Calculated properties

crystal	symmetry	case	method	remark	result	observed
SnTi3C	Pm-3m	-	r2SCAN	-	near-Fermi-level density of states (DOS, window half-width ≈ 0.2 eV) 1.092 states/eV per atom	-
Ga7AlAs2Sb6	Pm	-	r2SCAN	-	a-axis lattice constant 8.533 Å; unit-cell edge length b 4.268 Å; c-axis length 12.03 Å; crystal density 5.289 g/cm³; mean distance to the closest neighbouring atom 2.568 Å; β (conventional cell) 90.03 deg	-
AuPtCa2	Amm2	+2.4% uniaxial strain along [100]	optB88-vdW	-	near-Fermi-level density of states (DOS, window half-width ≈ 0.2 eV) 0.363 states/eV per atom; average Fermi velocity 6.680 10⁵ m/s; uniaxial tensile stress (negative in compression) 1.355 GPa	-
Ca2NiN2	C2/m	-	PBEsol	-	formation energy from the elements -0.70 eV per atom	-
TiMnV4Mo2	Pmmn	-1.6% biaxial strain in the (001) plane	r2SCAN	-	calculated band gap 0.00 eV	-
CoFe2LaC	P4/mmm	-	PBEsol	-	V/N 12.2 Å³/atom	-
Ti3SiO	Pm-3m	-	HSE06	-	calculated band gap 0.00 eV	-
C8H6S2	P2_1/c	-	DD-r²SCANH	-	calculated min. direct gap 4.852 eV	-
Ag3NaK2C6	C2/m	-	HSE06	-	electron effective mass m* 0.51 m0	-
α-Pt2Si	-	+1.2% biaxial strain in the (100) plane	r2SCAN	-	V/N 15.6 Å³/atom	unstrained Pt2Si (I4/mmm): volume = 15.49 Å³/atom (diffraction)
W2VS5Te	P3m1	-	HSE06+D3(BJ)	-	net magnetization 0.11 μB/atom	-
SnZnCu2S4	C2	-	PET-MAD-S 1.6 (machine-learned potential)	-	V/N 19.9 Å³/atom	SnZnCu2S4 (I-4): volume = 20.02 Å³/atom (293 K, diffraction)
PdPtCo6	Fm-3m	-	r2SCAN	-	near-Fermi-level density of states (DOS, window half-width ≈ 0.2 eV) 0.660 states/eV per atom; spin polarization around the Fermi energy -62.22 %; maximum local spin moment 2.111 μ_B	-
Bi3O	P6_3/mcm	-	HSE06	-	V/N 23.4 Å³/atom	-
TlAg2RbSe2	Pmma	-	HSE06	-	total energy with respect to the P-3m1 configuration with 25% unlike-atom pairs 9.503 meV/atom	-
GaCdSbTe	R3m	-	PET-OMAD-S (machine-learned potential)	without LO-TO splitting	highest-frequency Γ mode without LO–TO splitting 204 cm⁻¹	-
Ir2Pd3PtFe2	Pmmm	-	PBEsol	-	near-Fermi-level density of states (DOS, window half-width ≈ 0.2 eV) 1.118 states/eV per atom; spin polarization around the Fermi energy -11.61 %; maximum local spin moment 3.082 μ_B; magnetocrystalline anisotropy per atom (positive favours an easy axis over an easy plane) 0.605 meV/atom; E_MCA/V (easy axis positive) 7.006 MJ/m³; mL (most magnetic element) 0.078 μ_B	-
Zn4Ag5W	P4/mmm	-	r2SCAN	-	crystal density 10.46 g/cm³; mean distance to the closest neighbouring atom 2.780 Å; a-axis lattice constant 2.782 Å; c-axis length 20.19 Å; average W-site bond length (12 nearest neighbors) 2.877 Å	-
Ag2Se3	Fdd2	-	r2SCAN	-	V/N 25.9 Å³/atom	-
Ni5PtFeMn	Amm2	+3% uniaxial strain along [100]	PBEsol	-	V/N 11.5 Å³/atom	-
AlPd2Pt	P4/mmm	-	r2SCAN	-	calculated band gap 0.00 eV	-
GaFePdHf	I-4m2	-	r2SCAN	-	near-Fermi-level density of states (DOS, window half-width ≈ 0.4 eV) 0.587 states/eV per atom; maximum local spin moment 2.046 μ_B	-
TiCo2Mo	I-4m2	at 10 GPa	PET-MAD-S 1.6 (machine-learned potential)	-	V/N 12.2 Å³/atom	-
MgCoAgIn	P-42m	on the lattice of MgIrAgIn	SCAN+rVV10	-	net magnetization 0.41 μB/atom	-